Formula; Symmetry; Case; Method; Remark; Result; experiment
SrZnBiH; P4/nmm; -; r2SCAN+rVV10; -; formation energy -0.6 eV/atom; -
monoclinic Cs4FeMo3O12; Cc, monoclinic; -; r2SCAN+U, with HSE06's ε∞; -; highest vibration at Γ, with the longitudinal shift 955 cm⁻¹; -
(321) cubic Ru3Si7 surface; Im-3m, cubic; -; DFT (r2SCAN); -; work function 4.6 eV; -
AgInSnS4; Imma; -; full matrix elements in PBEsol, on HSE06's bands; -; electron mobility from full matrix elements 510 cm²/(V s); -
monoclinic BiTeSe; C2/m, monoclinic; -; DFT (r2SCAN); -; "density 6.68 g/cm³; energy above competing phases 42 meV/atom; cohesive energy 2.64 eV/atom"; -
orthorhombic MgGa2SiN4; Pmn21, orthorhombic; -; r2SCAN with independent particles and G0W0's gap; -; "Abbe number 41.6; spread of the onset of absorption between polarisations 0.11 eV; electronic permittivity by independent particles 4.22; limiting solar efficiency of a film 500 nm thick 0.0 %; absorption coefficient at 589 nm 0.00 per μm"; -
orthorhombic Al8GeO14; Pmc21, orthorhombic; -; r2SCAN with independent particles and HSE06's gap, where absorption reaches 1 per μm; 1.36 eV above the gap; photon energy at which absorption reaches 1 per μm 5.23 eV; -
monoclinic GaAlO3; C2/m, monoclinic; temperature: 300; Boltzmann equation in r2SCAN; -; "mean lattice thermal conductivity in r2SCAN at 300 K 26.35 W/(m K); lattice thermal conductivity in its worst direction at 300 K by the Boltzmann equation in r2SCAN 19.41 W/(m K); ratio of the best direction's lattice thermal conductivity to the worst's at 300 K by the Boltzmann equation in r2SCAN 1.86; mean width of the phonons, as a share of their frequency, at 300 K by the Boltzmann equation in r2SCAN 0.93 %; share of the lattice thermal conductivity that is tunnelling between modes at 300 K by the Boltzmann equation in r2SCAN 1.08 %"; -
chalcopyrite magnesium germanium arsenide; -; -; hybrid DFT (HSE06); -; lattice thermal conductivity in its best direction at 300 K by the Boltzmann equation in HSE06 17.21 W/(m K); -
monoclinic Mn13Ge2; C2/m, monoclinic; -; DFT (r2SCAN); -; net magnetic moment 0.0 μB/atom; -
orthorhombic Co3B (tricobalt boride); Pnma, orthorhombic; -; DFT (r2SCAN); -; volume 9 Å³/atom; volume = 9.54 Å³/atom (diffraction)
orthorhombic La3As2O; Pnma, orthorhombic; -; r2SCAN+rVV10; -; net magnetic moment 0.0 μB/atom; -
(110) orthorhombic Ta2Pd3Se8 surface; Pbam, orthorhombic; -; DFT (r2SCAN); -; ionization energy 5.5 eV; -
BaTi4O9; Pmmn; temperature: 300; Boltzmann equation in PBEsol; -; "mean lattice thermal conductivity at 300 K by the Boltzmann equation in PBEsol 1.91 W/(m K); lattice thermal conductivity in its worst direction at 300 K by the Boltzmann equation in PBEsol 1.27 W/(m K); ratio of the best direction's lattice thermal conductivity to the worst's at 300 K by the Boltzmann equation in PBEsol 2.24; mean width of the phonons, as a share of their frequency, at 300 K by the Boltzmann equation in PBEsol 5.44 %; share of the lattice thermal conductivity that is tunnelling between modes at 300 K by the Boltzmann equation in PBEsol 38.02 %"; thermal conductivity = 0.02 W/(cm K), or 2 W/(m K) (ceramic, 298 K)
orthorhombic Er2GaS; Cmcm, orthorhombic; -; r2SCAN+rVV10; -; "shear modulus 59 GPa; Young's modulus 146 GPa"; -
(310) orthorhombic Mg2ZnTe3 surface; Cmc21, orthorhombic; -; r2SCAN+rVV10; -; surface energy 0.4 J/m2; -
CuAlTe2; I-42d; temperature: 300; Boltzmann equation in PBEsol; -; "mean lattice thermal conductivity at 300 K by the Boltzmann equation in PBEsol 11.78 W/(m K); lattice thermal conductivity in its worst direction at 300 K by the Boltzmann equation in PBEsol 11.67 W/(m K); ratio of the best direction's lattice thermal conductivity to the worst's at 300 K by the Boltzmann equation in PBEsol 1.01; mean width of the phonons, as a share of their frequency, at 300 K by the Boltzmann equation in PBEsol 1.04 %; share of the lattice thermal conductivity that is tunnelling between modes at 300 K by the Boltzmann equation in PBEsol 0.89 %"; thermal conductivity = 0.032 W/(cm K) (chalcopyrite)
Pd5AlSb; P4/mmm; -; DFT (r2SCAN); -; "density 9.82 g/cm³; energy above competing phases 20 meV/atom; cohesive energy 4.38 eV/atom; states at Fermi level 0.15 per eV per atom"; -
orthorhombic SrSc2S4; Pnma, orthorhombic; -; strained cells' stresses (r2SCAN+rVV10); -; longitudinal modulus, as AMSET was given it 137 GPa; -
BiPdSbO6; P312; -; hybrid DFT (HSE06); -; calculated band gap 1.9 eV; -
HoCo2Ge2; I4/mmm; -; DFT (r2SCAN); -; volume 16 Å³/atom; -
niobium trisulfide-HP; -; -; r2SCAN+rVV10, from the Fermi surface; -; mean plasma frequency 1.92 eV; -
SbO(PO4); C2/c; -; hybrid DFT (HSE06); -; "calculated least direct gap 4.86 eV; calculated band gap with spin-orbit coupling 4.87 eV; density 4.41 g/cm³; energy above competing phases -101 meV/atom"; -
trigonal InSiO3; P-31m, trigonal; -; a model fitted to full electron-phonon transport (PBEsol, on bands fitted to HSE06's); -; best power factor with electrons, as a mean over directions, by a model fitted to full matrix elements 3.8 μW/(cm K²); -
tetragonal LiNiCoF6; P42nm, tetragonal; -; hybrid DFT (HSE06); -; "free path beyond which half of the heat is carried at 300 K by the Boltzmann equation in HSE06 16.6 nm; share of the heat-carrying phonons' scattering that is by four-phonon collisions at 300 K by the Boltzmann equation in HSE06 7.9 %"; -
tetragonal ThRhSi3; I4mm, tetragonal; -; DFT (r2SCAN); -; formation energy -0.8 eV/atom; -
tetragonal ZnInAlS4; I-4, tetragonal; -; r2SCAN+rVV10; -; volume 22 Å³/atom; -
La3Ga5O12; Ia-3d; -; r2SCAN with the gap of HSE06, with independent particles; -; highest principal refractive index at 450 nm 1.98; -
Ba2CePtO6; Fm-3m; -; Boltzmann equation in r2SCAN; -; "share of the lattice thermal conductivity that is tunnelling between modes at 300 K by the Boltzmann equation in r2SCAN 6.10 %; ratio of the best direction's lattice thermal conductivity to the worst's at 300 K by the Boltzmann equation in r2SCAN 1.00; lattice thermal conductivity in its worst direction at 300 K by the Boltzmann equation in r2SCAN 5.76 W/(m K); mean width of the phonons, as a share of their frequency, at 300 K by the Boltzmann equation in r2SCAN 1.86 %; mean lattice thermal conductivity in r2SCAN at 300 K 5.76 W/(m K)"; -
BiSb3Te6; R3m; -; Meep, on r2SCAN with the gap of HSE06; -; "wire-grid extinction ratio at 193 nm 12.2 dB; wire-grid transmittance at 193 nm 24 %"; -
cubic ScZr3N4; Pm-3m, cubic; -; isotropic Eliashberg theory in r2SCAN; -; superconducting temperature by isotropic Eliashberg theory in r2SCAN, with any correction for spin-orbit coupling 5.6 K; -
monoclinic Zr2(AsO4)2(SO4); Pc, monoclinic; -; hybrid DFT (HSE06); -; calculated least direct gap 6.39 eV; -